YAuAl2 (Cmcm, #63) | DFT-PBEsol (remark: without LO-TO splitting) | maximum zone-center phonon frequency (no LO-TO splitting) 357 cm⁻¹
PtAg3 (C2/m, #12) | HISS (remark: without LO-TO splitting) | maximum zone-center phonon frequency (no LO-TO splitting) 176 cm⁻¹
LuMoO4Br (P-1, #2), +1.6% [001] uniaxial strain, lateral dimensions fixed | DFT-HSE06 (remark: without LO-TO splitting) | maximum zone-center phonon frequency (no LO-TO splitting) 984 cm⁻¹
MgYAlPb2 (P3m1, #156) | N12 (remark: without LO-TO splitting) | maximum zone-center phonon frequency (no LO-TO splitting) 228 cm⁻¹
Fe2CuAl3 (P4/mmm, #123), +0.75% strain applied along the [110] axis | PET-OMat-S (machine-learned potential) (remark: without LO-TO splitting) | maximum zone-center phonon frequency (no LO-TO splitting) 366 cm⁻¹
YScO4 (Cm, #8) | DFT-r2SCAN (remark: without LO-TO splitting) | maximum zone-center phonon frequency (no LO-TO splitting) 921 cm⁻¹
Li2PbGeS3Se (Cm), +2% biaxial strain in the (010) plane | DFT-r2SCAN (remark: without LO-TO splitting) | maximum zone-center phonon frequency (no LO-TO splitting) 385 cm⁻¹
Si (Ia-3), at 8 GPa | DFT (LDA) (remark: without LO-TO splitting) | maximum zone-center phonon frequency (no LO-TO splitting) 528 cm⁻¹ [experiment: Si (Fd-3m) at ambient pressure: highest zone-centre phonon = 520 cm⁻¹ (Raman scattering)]
PtNi3O6 (R3, #146), (0001) in-plane biaxial strain of +1% | DFT-HSE06 (remark: without LO-TO splitting) | maximum zone-center phonon frequency (no LO-TO splitting) 680 cm⁻¹
SrSiN2 (I-42d, #122), constrained to the SrGeN2 lattice | DFT-HSE06 (remark: without LO-TO splitting) | maximum zone-center phonon frequency (no LO-TO splitting) 876 cm⁻¹
Al3PAs2 (Imm2, #44) | DFT-PBEsol (remark: without LO-TO splitting) | maximum zone-center phonon frequency (no LO-TO splitting) 417 cm⁻¹
Ca3WO6 (P21/c, #14) | DFT-PBEsol (remark: without LO-TO splitting) | maximum zone-center phonon frequency (no LO-TO splitting) 797 cm⁻¹ [experiment: highest zone-centre phonon = 810 cm⁻¹ (polycrystal, Raman)]
AgGa2Si5 (C2/m, #12) | DFT-PBEsol (remark: without LO-TO splitting) | maximum zone-center phonon frequency (no LO-TO splitting) 261 cm⁻¹
FrInSe2 (R-3m, #166) | DFT-r2SCAN (remark: without LO-TO splitting) | maximum zone-center phonon frequency (no LO-TO splitting) 179 cm⁻¹
ScYS3 (R3c, #161) | DFT-r2SCAN (remark: without LO-TO splitting) | maximum zone-center phonon frequency (no LO-TO splitting) 343 cm⁻¹
BaSrAg2P2 (P-3m1), -3.6% biaxial strain in the (0001) plane | N12 (remark: without LO-TO splitting) | maximum zone-center phonon frequency (no LO-TO splitting) 295 cm⁻¹
In2S3 (C2/m, #12) | DFT-r2SCAN (remark: without LO-TO splitting) | maximum zone-center phonon frequency (no LO-TO splitting) 311 cm⁻¹ [experiment: In2S3 (beta, I41/amd): highest zone-centre phonon = 368 cm⁻¹ (300 K, Raman)]
ZnHfPtPd (F-43m, #216) | SevenNet-l3i5 (machine-learned potential) (remark: without LO-TO splitting) | maximum zone-center phonon frequency (no LO-TO splitting) 138 cm⁻¹
InAu2Sb (R-3m) | DFT (LDA) (remark: doubtful: it relaxed to a cell whose proportions differ from the given one's by over 8%; without LO-TO splitting) | maximum zone-center phonon frequency (no LO-TO splitting) 145 cm⁻¹
AgInSn (Amm2) | PET-OMat-S (machine-learned potential) (remark: doubtful: it relaxed to a cell whose proportions differ from the given one's by over 8%; without LO-TO splitting) | maximum zone-center phonon frequency (no LO-TO splitting) 120 cm⁻¹
BaPtBiO6 (P312, #149), +0.5% strain applied along the [11-20] axis | DFT-r2SCAN (remark: without LO-TO splitting) | maximum zone-center phonon frequency (no LO-TO splitting) 637 cm⁻¹
In2AlN3 (P3m1, #156), P = 15 GPa | DFT-r2SCAN (remark: without LO-TO splitting) | maximum zone-center phonon frequency (no LO-TO splitting) 836 cm⁻¹
MgCu2Se2 (P-3m1, #164) | DFT-r2SCAN (remark: without LO-TO splitting) | maximum zone-center phonon frequency (no LO-TO splitting) 240 cm⁻¹
Mg2TiGeO6 (C2/m, #12), constrained to the Mg2SiGeO6 lattice | DFT-PBEsol (remark: without LO-TO splitting) | maximum zone-center phonon frequency (no LO-TO splitting) 804 cm⁻¹